Calculated properties

[rVV10] triclinic Ga8Te4Se3S [P1, no. 1], Pb-on-Ga substitution (site 3 of 8), 1 in 16: lattice constant a = 4.036 Å, lattice constant b = 6.976 Å, lattice constant c = 16.97 Å, mean distance from the doped site to its 4 nearest neighbours = 2.846 Å, change in volume per atom = 2.268 %
[r2SCAN] L12 Ni3Sn [Pm-3m], Ca substituting for Sn, 1 in 8: lattice constant a = 3.701 Å, mean distance from the doped site to its 12 nearest neighbours = 2.679 Å, change in volume per atom = 1.061 %
[r2SCAN] orthorhombic Ta-Mo compound Ta3Mo5 [Cmmm, no. 65]: lattice constant a = 6.393 Å, lattice constant b = 9.041 Å, lattice constant c = 4.530 Å
[r2SCAN] monoclinic Co-Cu compound CoCu7 [P2/m, no. 10], Au-on-Cu substitution (site 4 of 5), 1 in 28: lattice constant a = 4.411 Å, lattice constant b = 2.541 Å, lattice constant c = 8.462 Å, mean distance from the doped site to its 12 nearest neighbours = 2.604 Å, change in volume per atom = 1.832 %
[r2SCAN] trigonal strontium iron gallium oxide Sr3Fe2GaO9 [P-3m1, no. 164]: lattice constant a = 5.412 Å, lattice constant c = 6.637 Å
[r2SCAN] zinc-blende GaAs [F-43m]: lattice constant a = 5.667 Å; vs experimental value: a = 5.653 Å (zincblende, 300 K)
[r2SCAN] α-zinc(II) sulfate: lattice constant a = 8.611 Å, lattice constant b = 6.667 Å, lattice constant c = 4.757 Å; vs experimental value: a = 8.58, b = 6.73, c = 4.77 Å (diffraction, on the paper's own axes)
[r2SCAN] stannite-type copper cadmium tin sulphide, Ca-on-Cu substitution, 25% Ca: lattice constant a = 5.710 Å, lattice constant c = 11.36 Å, mean distance from the doped site to its 4 nearest neighbours = 2.678 Å, change in volume per atom = 9.167 %
[rVV10] anorpiment (arsenious sulfide), Cd-on-As substitution (site 1 of 4), 1 in 16: lattice constant a = 6.026 Å, lattice constant b = 8.675 Å, lattice constant c = 10.09 Å, mean distance from the doped site to its 3 nearest neighbours = 2.514 Å, change in volume per atom = -0.226 %
[HSE06] orthorhombic ordered Mg0.5Zn0.5Se [Pna21, no. 33]: lattice constant a = 7.139 Å, lattice constant b = 8.265 Å, lattice constant c = 6.719 Å, density = 4.149 g/cm³, mean distance to the nearest neighbour = 2.496 Å, shortest distance between two atoms = 2.470 Å
[r2SCAN] orthorhombic ordered PbS0.25Se0.75 [Cmmm, no. 65], I-on-Se substitution (site 1 of 2), 1 in 12 (remark: doubtful: the k-mesh, or the interpolation on it, may be too coarse): lattice constant a = 8.771 Å, lattice constant b = 12.35 Å, lattice constant c = 4.337 Å
[r2SCAN] trigonal Zr3TiSb2As2 [P3m1, no. 156], Y-on-Zr substitution (site 2 of 3), 1 in 12: lattice constant a = 3.901 Å, lattice constant c = 13.25 Å, mean distance from the doped site to its 6 nearest neighbours = 2.886 Å, change in volume per atom = 1.143 %